* Mg2SiO4 (magnesium orthosilicate) in #164, P-3m1 symmetry prior to optimization: SevenNet-l3i5 (machine-learned potential) mean atomic volume 10.8 Å³ per atom [experiment: Mg2SiO4 (Pnma): volume 10.34 Å³/atom (diffraction)]
* Al2NP in #156, biaxial ε_∥ = -2%, (0001) plane: r2SCAN meta-GGA lowest q = 0 optical phonon frequency ν_opt (minus sign if imaginary) 159.3 cm-1
* ZrS2 in Fm-3m: PET-OMat-S (machine-learned potential) Voigt–Reuss–Hill shear modulus 26.74 GPa, aggregate Young's modulus Y (VRH) 73.93 GPa, c11 233.2 GPa, c12 40.32 GPa, c44 6.81 GPa
* rutile MgF2 in P42/mnm, -3% uniaxial strain along [100]: HSE06@PBE computed band gap 9.39 eV [experiment: unstrained MgF2 (P42/mnm): band gap 12.0 eV]
* ordered Ge0.375Si0.625 in #38, biaxial ε_∥ = -1%, (100) plane: r2SCAN meta-GGA computed E_g (direct) 0.694 eV
* TiSi2O6 in #21, biaxial ε_∥ = +1.5%, (001) plane: DFT (PBEsol) computed E_g (direct) 4.230 eV
* WSSe in #6, biaxial ε_∥ = -3.6%, (001) plane: PBE+D3(BJ) mean atomic volume 17.6 Å³ per atom
* tungsten niobium carbide W2NbC3 in #164: DFT (PBE) density ρ 12.80 g/cm3, mean distance to the closest neighbouring atom 2.189 Å, lattice parameter along the a axis 3.119 Å, unit cell dimension c 7.648 Å, mean bond length between the W site and its 6 nearest neighbours 2.193 Å
* Ca5V5O14 in P1: PBE+U lattice parameter along the a axis 5.542 Å, cell parameter along the b axis 5.560 Å, unit cell dimension c 11.54 Å
* LaScO3 in P3m1, on the lattice of LaYO3: HSE03 computed E_g (direct) 4.881 eV [experiment: unstrained LaScO3 (Pnma): band gap 6.0 eV (onset of optical conductivity)]
* tetragonal Ruddlesden-Popper Hf2Sr3O7: HSE06 hybrid DFT computed E_g (direct) 5.504 eV
* ordered Ge0.5Si0.5O2 in #150: rigid-ion Morse (force field) mean atomic volume 18.2 Å³ per atom
* strontium lutetium manganese oxide SrLuMn4O7 in #9: PBE+U magnetization M 0.08 μ_B/atom
* ordered Ca0.5Sr0.5O in #123: DFT (PBEsol) computed E_g (direct) 0.914 eV
* FeIr2Ni intermetallic in #187: DFT (PBE) DOS near E_F (about ±0.2 eV) 1.218 states/eV per atom, average Fermi velocity 2.913 10⁵ m/s, spin polarization near E_F 38.16 %, largest single-site spin moment (m_max) 2.103 μ_B
* ordered In0.25Ga0.25Al0.5As0.5Sb0.5 in #6, biaxial ε_∥ = +1.2%, (001) plane: SevenNet-l3i5 (machine-learned potential) mean atomic volume 28.8 Å³ per atom